Simulation summary

1. monoclinic In3AsS3 in Cm, +4.5% strain applied along the [001] axis: PBEsol lowest zone-center optical phonon frequency (negative if imaginary) 28.38 1/cm
2. trigonal BaCa2P2 in P-3m1, under uniaxial strain of +3% in the [11-20] direction, other dimensions fixed: PBEsol lowest zone-center optical phonon frequency (negative if imaginary) 74.70 1/cm, ε∞ (isotropic average) 7.021, zero-frequency electronic refractive index (directional average) 2.650
3. GdBr2I in Cmcm: PBEsol lowest zone-center optical phonon frequency (negative if imaginary) 48.95 1/cm
4. trigonal K3HCl2 in P-3m1, at the lattice parameters of Rb3HCl2: GAM lowest zone-center optical phonon frequency (negative if imaginary) 45.91 1/cm, ε∞ (isotropic average) 2.272, zero-frequency electronic refractive index (directional average) 1.507, extraordinary minus ordinary refractive index -0.005
5. orthorhombic Ta2PtPd in Cmmm, +1.5% isotropic strain within the (001) plane: optB88-vdW lowest zone-center optical phonon frequency (negative if imaginary) 58.33 1/cm
6. FePt2Rh in I-4m2, at 4 GPa: SevenNet-l3i5 (machine-learned potential) lowest zone-center optical phonon frequency (negative if imaginary) 35.29 1/cm
7. monoclinic MgZnPoTe in Cc: PET-MAD-S 1.6 (machine-learned potential) lowest zone-center optical phonon frequency (negative if imaginary) 48.52 1/cm
8. tetragonal BaAu2O4 in I4_1/a, +1.2% strain applied along the [001] axis: r²SCAN+D3(BJ)-ATM lowest zone-center optical phonon frequency (negative if imaginary) 89.10 1/cm, ε∞ (isotropic average) 5.909, zero-frequency electronic refractive index (directional average) 2.431
9. orthorhombic Al3BPAsSb2 in Amm2: PBEsol+D3(BJ)-ATM (remark: doubtful) lowest zone-center optical phonon frequency (negative if imaginary) 42.55 1/cm
10. MgPtPd2 in P4/mmm: vdW-DF-cx lowest zone-center optical phonon frequency (negative if imaginary) 126.8 1/cm
11. trigonal dimagnesium silicate in P-3m1, +1.2% strain applied along the [11-20] axis: PBEsol lowest zone-center optical phonon frequency (negative if imaginary) 146.3 1/cm, ε∞ (isotropic average) 2.894, zero-frequency electronic refractive index (directional average) 1.701; vs measured: unstrained Mg2SiO4 (olivine): refractive index = 1.651 (at 589 nm, mean index)
12. hexagonal SrLiBi in P6_3/mmc: r2SCAN lowest zone-center optical phonon frequency (negative if imaginary) 59.67 1/cm
13. lithium niobate-type magnesium titanium trioxide, +1% strain applied along the [11-20] axis: r2SCAN lowest zone-center optical phonon frequency (negative if imaginary) 247.2 1/cm, ε∞ (isotropic average) 4.694, zero-frequency electronic refractive index (directional average) 2.167; vs measured: unstrained MgTiO3 (geikielite (hexagonal), R-3): refractive index = 2.19 (mean index)
14. Hf2GeN in P63/mmc: HSE06 lowest zone-center optical phonon frequency (negative if imaginary) 64.62 1/cm
15. orthorhombic ScIn2AlN4 in Amm2, external pressure of 8 GPa: r2SCAN lowest zone-center optical phonon frequency (negative if imaginary) 81.59 1/cm, Tr(κL)/3 at room temperature 57.41 W m-1 K-1, isotopically pure lattice thermal conductivity κ_pure at room temperature, averaged over x, y and z 57.79 W m-1 K-1
16. orthorhombic BaCu2InS4 in I222: PBEsol lowest zone-center optical phonon frequency (negative if imaginary) 62.55 1/cm
17. tetragonal sodium fluoride in I4/mmm: vdW-DF2 (remark: doubtful: the pseudopotential, basis or grid may have caused an error) lowest zone-center optical phonon frequency (negative if imaginary) 127.1 1/cm
18. trigonal ordered Mg0.5Hg0.5Te in P3m1: r2SCAN lowest zone-center optical phonon frequency (negative if imaginary) 18.21 1/cm
19. cubic TaFe4Pd in F-43m: PBEsol lowest zone-center optical phonon frequency (negative if imaginary) 148.0 1/cm
20. hexagonal La2AgCd3 in P-6m2: PET-OMAD-S (machine-learned potential) lowest zone-center optical phonon frequency (negative if imaginary) 54.32 1/cm
21. tetragonal Zr2InSn in P4/mmm: HSE06 lowest zone-center optical phonon frequency (negative if imaginary) 87.07 1/cm
22. tetragonal RbLiZnSe2 in I-4m2: SevenNet-0 (machine-learned potential) lowest zone-center optical phonon frequency (negative if imaginary) 40.46 1/cm
23. monoclinic Cd3In2GaP3Se3 in Cm, biaxially strained by +1.6% in the (010) plane, cell otherwise fixed: r2SCAN lowest zone-center optical phonon frequency (negative if imaginary) 48.17 1/cm
24. tetragonal CoCuAl in P4/nmm: r2SCAN lowest zone-center optical phonon frequency (negative if imaginary) 136.4 1/cm
25. PtAg3 in Pm-3m: rev-vdW-DF2 lowest zone-center optical phonon frequency (negative if imaginary) 114.3 1/cm
26. hexagonal ZrAuIn in P6_3mc: PBEsol lowest zone-center optical phonon frequency (negative if imaginary) 67.52 1/cm, phonon-limited basal-plane resistivity at room temperature 37.40 micro-ohm cm, phonon contribution to the c-axis resistivity at room temperature 57.66 micro-ohm cm, electron-phonon interaction constant lambda 0.183, average distance an electron travels between collisions at room temperature 11.54 nm
27. α-quartz SiO2 in P3221, +0.5% uniaxial strain along [0001]: PBEsol lowest zone-center optical phonon frequency (negative if imaginary) 118.8 1/cm, Tr(κL)/3 at room temperature 4.844 W m-1 K-1, κL (⊥ c, 300 K) 3.858 W m-1 K-1, κL,c(300 K) 6.817 W m-1 K-1, isotopically pure lattice thermal conductivity κ_pure at room temperature, averaged over x, y and z 4.854 W m-1 K-1; vs measured: SiO2 (P3221): thermal conductivity = 6.2 W/(m K) (in the basal plane, at room temperature, by beam-offset frequency-domain thermoreflectance, on a single crystal); unstrained SiO2 (low-quartz, P3121): thermal conductivity = 7.6 W/(m K) (298 K, average over crystal directions); unstrained SiO2 (α-quartz, P3121): thermal conductivity = 10.4 W/(m K) (single crystal, along c, 300 K)
28. tetragonal Mn2OSe in I-42d, at the lattice parameters of Cd2OSe: r2SCAN lowest zone-center optical phonon frequency (negative if imaginary) 87.83 1/cm
29. Mg2CoAg in P4/mmm: LDA lowest zone-center optical phonon frequency (negative if imaginary) 123.9 1/cm
30. rhombohedral CuCNSe in R3m: r2SCAN lowest zone-center optical phonon frequency (negative if imaginary) 111.8 1/cm, Tr(κL)/3 at room temperature 2.638 W m-1 K-1, κL (⊥ c, 300 K) 1.927 W m-1 K-1, κL,c(300 K) 4.060 W m-1 K-1, isotopically pure lattice thermal conductivity κ_pure at room temperature, averaged over x, y and z 2.643 W m-1 K-1
31. CaSn2Se3 in Immm, +0.75% shear strain between [001] and [010]: PET-OMat-S+D3(BJ) (machine-learned potential) lowest zone-center optical phonon frequency (negative if imaginary) 48.16 1/cm
32. hexagonal V4In3 in P6/mmm: HSE03 (remark: not the ground state; doubtful) lowest zone-center optical phonon frequency (negative if imaginary) -120.2 1/cm